Simulation summary

Within r2SCAN+D3(BJ), SnHfS4 [C2/m, no. 12] is found to have a lattice constant a of 13.38 Å, a lattice constant b of 3.635 Å, a lattice constant c of 6.373 Å, a density of 5.135 g/cm³, a mean distance to the nearest neighbour of 2.545 Å and a β of the conventional cell of 117.4 °. InAlP2 [P3m1] (at 4 GPa) was studied in r2SCAN meta-GGA, where its lattice constant a equals 3.944 Å, its lattice constant c equals 6.516 Å, its density equals 3.855 g/cm³, its mean distance to the nearest neighbour equals 2.379 Å, its shortest distance from P to its first shell of neighbours equals 2.331 Å and its longest distance from P to its first shell of neighbours equals 2.517 Å. In the lab, PdTi2 (I4/mmm) shows a = 3.09, c = 10.054 Å (X-ray powder diffraction). Within r2SCAN meta-GGA, MoSi2-type PdTi2 is found to have a lattice constant a of 3.104 Å, a lattice constant c of 9.921 Å, a density of 7.026 g/cm³, a mean distance to the nearest neighbour of 2.732 Å, a shortest distance from Pd to its first shell of neighbours of 2.732 Å and a longest distance from Pd to its first shell of neighbours of 2.732 Å. Within r2SCAN meta-GGA, HgBeS2 [P-4m2, no. 115] (-2.25% [001] uniaxial strain) is found to have a lattice constant a of 3.746 Å, a lattice constant c of 5.552 Å, a density of 5.835 g/cm³, a mean distance to the nearest neighbour of 2.251 Å, a shortest distance from Hg to its first shell of neighbours of 2.533 Å and a longest distance from Hg to its first shell of neighbours of 2.533 Å.